formula, symmetry, system, functional, volume [Å³/atom], measured
cubic Ta7Ru, Im-3m, -, HSE12s, 17.3, -
hexagonal HgTe (mercuric telluride), P6_422, -, Stillinger-Weber (force field), 31.3, HgTe (F-43m): volume 33.70 Å³/atom (diffraction)
NbAl8, I4/mmm, -, DFT-r2SCAN, 16.1, -
tetragonal Fe4Ni5, I4/mmm, -, r2SCAN+rVV10, 11.1, -
tetragonal ZnSnSb2 (zinc tin antimonide), I-42d, +1.5% uniaxial strain along [100], r2SCAN+SOC, 31.7, -
trigonal MnFe2Co4Pt2, P3m1, -, DFT-PBEsol, 12.1, -
monoclinic HfNbGaC, Pm, -, DFT-PBEsol, 14.9, -
rhombohedral GaCoF6, R-3, at 5 GPa, DFT-PBEsol, 10.7, -
cubic MnPdNi4, F-43m, spins parallel, DFT (LDA), 11.3, -
monoclinic Sn4GeSiC2, Pm, -, PET-MAD-S 1.6 (machine-learned potential), 22.3, -
tetragonal BaZrSn2O6, P4mm, -, OFR2, 14.2, -
orthorhombic YScInN3, Imm2, +1.5% uniaxial strain along [001], MS2, 13.0, -
rhombohedral Fe3Cu3C2, R32, -, DFT-PBEsol, 10.0, -
tetragonal In4GaN5, I-4, +2.4% biaxial strain in the (001) plane, GFN1-xTB (tight binding), 16.7, -
orthorhombic PbCd4S3Se2, Imm2, -, PET-MAD-S 1.6 (machine-learned potential), 28.5, -
orthorhombic Hg2MgZnSe4, Aem2, -, PET-MAD-S 1.6 (machine-learned potential), 26.9, -
hexagonal CsAcTe2, P6_3/mmc, -, DFT-PBEsol, 44.3, -
KBi2NbO6, R3, -, WC, 15.8, -
Sc2Pd9Ga, P4/mmm, -, MACE-MPA-0 (machine-learned potential), 16.0, -
cubic WSb2, Pa-3, -, DFT-PBEsol, 24.3, -
monoclinic In2AlPAs2, Pm, -, DFT-r2SCAN, 25.6, -
monoclinic SrPdIn3Ga, Cm, -1% uniaxial strain along [010], PET-OMAD-S (machine-learned potential), 22.8, -
La12PdAuIn4, P-62m, -2.25% biaxial strain in the (0001) plane, DFT-PBEsol, 29.8, -
orthorhombic SrCd6ZnAg3, Amm2, at 4 GPa, PET-OMAD-S (machine-learned potential), 20.2, -